formula, space group, functional, atomic volume [Å³ per atom], observed
Al5Ni, "P4/mmm, tetragonal", DFT-r2SCAN, 15, -
ceria (CeO2), Fm-3m, DFT-HSE06, 13, "volume 13.19 Å³/atom (295 K, diffraction)"